First-principles data

## GeSi3C3Sn in Amm2
r²SCAN results
unit-cell edge length a: 3.337 Å
b: 6.883 Å
c lattice constant: 9.761 Å
ρ: 4.616 g/cm³
mean distance to the closest neighbouring atom: 1.974 Å
minimum distance between any two atoms: 1.884 Å

## ordered CdS0.5Se0.5 in Pmmn
N12-SX results
calculated direct band gap: 0.658 eV

## Zr6Ru5Pd intermetallic in Immm, (001) surface, 13.8 Å thin film
r2SCAN+rVV10 results
remark: doubtful: it includes the strain energy of another functional's geometry
surface formation energy: 2.4 J/m^2

## Sr2Au4Ge3As in P-4m2
HSE12s results
D(E) averaged from about 0.4 eV below to about 0.4 eV above EF: 0.338 states/eV per atom

## ordered BaSi0.5Ge0.5Te3 in P1
PET-OMAD-S (machine-learned potential) results
formation energy: -0.7 eV per atom

## CdHg2S3 (cadmium mercury sulfide) in Imm2, (100) surface, 10.4 Å thin film
HSE results
calculated direct band gap: 1.661 eV

## SnHfS2Te2 in P2/m, nanosheet, layer count 1
r2SCAN+D3(BJ) results
formation energy: -0.7 eV per atom

## WZn6 in Fm-3m, Ta substituting for W, 1 in 4
HISS results
D(E) averaged from about 0.4 eV below to about 0.4 eV above EF: 0.334 states/eV per atom

## MnFe7 intermetallic in Cmmm, (100) surface, 5.6 Å thin film
r²SCAN results
surface formation energy: 2.1 J/m^2

## FeNi2InC (iron nickel indium carbide) in P4/mmm, V(In)^0, supercell size: 30 atoms
PBEsol+DMFT results
remark: not the ground state
largest lasting magnetic moment of any d shell in the paramagnetic regime: 1.336 μB
maximum short-time (τ = 0) d-shell moment: 2.109 μB

## ZrSSe in P2/m, nanosheet, 2 monolayers
r2SCAN+D3(BJ) results
hole eff. mass (directional harmonic avg.): 0.218 m_0

## VCo5 intermetallic in Cmmm
r²SCAN results
remark: doubtful
D(E) averaged from about 0.2 eV below to about 0.2 eV above EF: 0.843 states/eV per atom
degree of spin polarisation around EF: -62.75 %
maximum local spin moment: 1.710 μB

## Au5Cu intermetallic in Cmmm
HSE12s results
D(E) averaged from about 0.2 eV below to about 0.2 eV above EF: 0.213 states/eV per atom

## ZrNi4In intermetallic in F-43m, Co(Ni), 1/16 substitution
MACE-MPA-0 (machine-learned potential) results
ΔE_sub: 0.4 eV

## β-nickelous oxalate, Cu(Ni), 1/4 substitution
B1WC results
remark: not the ground state
calculated largest Eg near the Fermi energy: 2.189 eV
calculated highest occupied to lowest unoccupied eigenvalue gap: 2.189 eV
net magnetic moment of the simulation cell (spin only): 7 μB
maximum local spin moment: 1.719 μB

## pyrite-type palladium diselenide
PBEsol+DMFT results
largest lasting magnetic moment of any d shell in the paramagnetic regime: 0.092 μB
maximum short-time (τ = 0) d-shell moment: 0.893 μB

## HfTaGa intermetallic in Ima2
r²SCAN results
D(E) averaged from about 0.4 eV below to about 0.4 eV above EF: 0.433 states/eV per atom
shear modulus (VRH average): 109.0 GPa
isotropic Young's modulus in the Voigt–Reuss–Hill (VRH) scheme: 267.6 GPa
Voigt-Reuss-Hill Poisson ratio ν_VRH: 0.227
polycrystalline longitudinal elastic wave velocity vl: 4.833 km/s
speed of sound (shear waves, polycrystal): 2.873 km/s

## Mo4Ru6CoNi intermetallic in Cm
GGA-PBEsol results
formation energy: 0.1 eV per atom

## Bi6Se2S4Te3 in Cm
PET-OMat-S+D3(BJ) (machine-learned potential) results
average volume per atom: 29 Å³/atom

## YInO3 in P63cm, Ca substituting for Y (site 2 of 2), 1 in 6
GGA-PBEsol results
calculated largest Eg near the Fermi energy: 2.058 eV
calculated highest occupied to lowest unoccupied eigenvalue gap: 0.000 eV
measured: undoped YInO3 (P63cm): band gap = 3.8 eV (powder, diffuse reflectance edge)

## Mg2La3In intermetallic in C2/m, Hg(In), 1/4 substitution
vdW-DF3-opt1 results
remark: doubtful: it includes the strain energy of another functional's geometry
ΔE_sub: 0.0 eV

## LaPdIn4 intermetallic in P2_1/m, Ga(In) (6-fold site), 1/16 substitution
r²SCAN results
ΔE_sub: 0.3 eV

## AgNCO in P21/m
HISS results
calculated direct band gap: 5.336 eV
hole eff. mass (directional harmonic avg.): 1.432 m_0

## TaNb2WC4 (tantalum niobium tungsten carbide) in R3m, (11-20) surface, 7.8 Å thin film
HSEsol results
D(E) averaged from about 0.2 eV below to about 0.2 eV above EF: 0.284 states/eV per atom